Computed values

At the PET-OMat-S (machine-learned potential) level, AlCu (P4/mmm) shows a volume of 14 Å³/atom. When AlCu (C2/m) is measured, the volume is 14.03 Å³/atom (diffraction).
At the WC level, Ba$_{2}$ZrTiO$_{6}$ (No. 225) shows an energy of formation of -3.5 eV/atom.
At the PBE level, Li$_{3}$PS$_{2}$Se$_{2}$ (No. 42) shows a bulk modulus of 18 GPa.
According to SevenNet-0 (machine-learned potential), Y2ScBiO6 (R3) has a bulk modulus of 135 GPa.
According to LDA, Sn$_{4}$C$_{3}$Ge (No. 160) has a volume of 18 Å³/atom.
At the LDA level, LaYSc$_{2}$O$_{6}$ (No. 8) (+0.75% uniaxial strain along [100]) shows a hole mass (harmonic mean over directions) of 1.715 m_e, an energy relative to the unstrained cell of 0.341 meV/atom and a uniaxial stress, positive in tension of 1.128 GPa.
According to PBEsol, Ga5P2As3 (R3m) (+2.25% uniaxial strain along [11-20], other dimensions held) has a computed band gap of 0.6 eV. Measurements on unstrained GaAs0.6P0.4 (alloy, F-43m) find a band gap of 1.91 eV (300 K).
At the PBEsol level, 6H-ZnSe (P63mc) (+1.5% uniaxial strain along [1-100]) shows a lattice constant a of 4.018 Å, a lattice constant c of 19.47 Å, a density of 5.338 g/cm³, a mean distance to the nearest neighbour of 2.440 Å, a shortest distance from Se to its first shell of neighbours of 2.438 Å and a longest distance from Se to its first shell of neighbours of 2.451 Å. Experimentally, unstrained ZnSe (F-43m) has a density of 5.263 g/cm³.